First-principles data

crystal & space group & system & measured & method & result \\
\hline
cubic CaTiO3 & - & 8 GPa & CaTiO3 (Pnma) at ambient pressure: volume 11.17 Å³/atom (diffraction) & DFT (r2SCAN) & cell volume per atom 11 Å³/atom \\
CaMgSi & P4/nmm & on the lattice of BaMgSi & - & DFT (PBEsol) & B_0 22 GPa \\